LC-ωPBE gives Ga2TaNbO8 (Cmmm) a computed band gap of 8.9 eV.

PET-OMat-S (machine-learned potential) gives MgTa3B8 (P6/mmm) a softest optical mode frequency at q = 0 (negative if unstable) of 78.22 cm⁻¹.

PBEsol gives YScP (I4/mmm) an atomic volume of 20 A^3/atom.

BEEF-vdW predicts that TiMoSe4 (P-6m2) has a formation energy of -0.8 eV per atom.

HISS predicts that kesterite-type Cu2MnGeS4 has a magnetization M of 0.0 μB/atom.

PBEsol+DMFT gives Cu3Au-type Mn3Ge (-2% biaxial strain in the (001) plane) a long-time d-shell moment in the paramagnet (maximum over sites) of 2.736 Bohr magnetons and a largest unscreened (instantaneous) d-shell local moment of 3.131 Bohr magnetons.

PET-OMAD-S (machine-learned potential) gives δ′-niobium(III) nitride (at 10 GPa) a B_0 of 339 GPa. In the lab, NbN (hexagonal epsilon, P63/mmc) at ambient pressure shows a bulk modulus of 373 GPa (ceramic, 300 K, ultrasonic measurements).

r2SCAN+D3(BJ) gives CdB2O4 (cadmium metaborate) (Cccm) (remark: without LO-TO splitting) a highest phonon wavenumber at q = 0 (without LO–TO splitting) of 1243 cm⁻¹.

SCAN predicts that MgZn2S3 (I-4m2) (at 2 GPa) has a computed E_g^dir of 3.128 eV.

r2SCAN gives CuAlI4 (I-4) a formation energy of -0.8 eV per atom.

MACE-MPA-0 (machine-learned potential) gives CuAuSn (I4/mmm) (+1.5% uniaxial strain along [110]) an atomic volume of 19 A^3/atom.

HSE06 gives YAgAu2 (I4/mmm) a formation energy of -0.6 eV per atom.

PBEsol gives Bi5SbWO12 (P1) (+3% biaxial strain in the (010) plane) a softest optical mode frequency at q = 0 (negative if unstable) of 53.70 cm⁻¹, an average high-frequency dielectric constant of 6.655 and a polarization-averaged long-wavelength refractive index of 2.580.

PBEsol gives InB3P3Sb (P3m1) an atomic volume of 16 A^3/atom.

r2SCAN predicts that HgZn3S2Se2 (P3m1) has an effective mass of electrons of 0.13 m_e.

PBEsol predicts that Mg3ZnSe4 (Cmmm) has a Debye temperature (elastic) of 350.2 K.